Computed values

| formula | space group | system | expt. | theory | remark | highest zone-center phonon frequency [cm-1] |
|---|---|---|---|---|---|---|
| CaCdAsH | P63mc | - | - | r²SCAN+D3(BJ) | without LO-TO splitting | 1382 |
| PdSn2 | Fm-3m | +3% uniaxial strain along [001], other dimensions held | - | DFT-PBEsol | without LO-TO splitting | 134 |
| TaCo₅ | No. 65 | - | - | DFT-PBEsol | without LO-TO splitting | 284 |
| TiMo₃C₂P₂ | No. 156 | - | - | DFT-PBEsol | without LO-TO splitting | 636 |
| Cu3Ir4Ge2 | P-3m1 | - | - | DFT-PBEsol | without LO-TO splitting | 251 |
| HfNbMo₂ | No. 225 | - | - | DFT-PBEsol | without LO-TO splitting | 223 |
| Ge4MgSSe4 | R3m | - | - | DFT (r2SCAN) | without LO-TO splitting | 329 |
| PdAl₂F₆ | No. 225 | - | - | DFT (LDA) | without LO-TO splitting | 555 |
| BaTa₂O₆ | No. 162 | - | - | DFT-PBEsol | without LO-TO splitting | 759 |
| BaYAgS₂Se | No. 63 | - | - | CAM-B3LYP | without LO-TO splitting | 281 |
| Mo₃Cu | No. 71 | - | - | EAM (force field) | doubtful: it relaxed to a cell whose proportions differ from the given one's by over 8%; without LO-TO splitting | 268 |
| Rh₃Pd₃Zn₃InGa₂ | No. 35 | at 4 GPa | - | MACE-MPA-0 (machine-learned potential) | without LO-TO splitting | 228 |
| ordered BaZn₀.₅Cd₀.₅ | No. 225 | - | - | SevenNet-0 (machine-learned potential) | without LO-TO splitting | 61 |
| InPtPd2 | P4/mmm | - | - | PET-OMAD-S (machine-learned potential) | without LO-TO splitting | 197 |
| Co₂N | No. 58 | +5.4% shear strain between [001] and [100] | - | DFT (r2SCAN) | without LO-TO splitting | 628 |
| YZrCu₂ | No. 225 | - | - | hybrid DFT (HSE06) | doubtful; without LO-TO splitting | 188 |
| ordered Sr₂SBr₀.₅Cl₁.₅ | No. 8 | - | - | DFT (r2SCAN) | without LO-TO splitting | 233 |
| SnSi₂Ge₃ | No. 156 | - | - | DFT-PBEsol | without LO-TO splitting | 433 |
| LiSr₂AuO₄ | No. 123 | - | - | PET-OMat-S+D3(BJ) (machine-learned potential) | without LO-TO splitting | 604 |
| Nb₂WCN₂ | No. 38 | - | - | DFT-PBEsol | without LO-TO splitting | 636 |
| NbAs | I41md | +1.8% shear strain between [100] and [001] | NbAs (I41md): highest zone-centre phonon 268 cm⁻¹ (at room temperature, by Raman spectroscopy, on a single crystal) | DFT (LDA) | without LO-TO splitting | 278 |
| Hf₂CuSn | No. 123 | - | - | SevenNet-l3i5 (machine-learned potential) | without LO-TO splitting | 170 |
| MgGa₂SiN₄ | No. 25 | - | - | DFT (r2SCAN) | without LO-TO splitting | 896 |
| CsRbMgSe₂ | No. 119 | - | - | PET-OMAD-S (machine-learned potential) | without LO-TO splitting | 202 |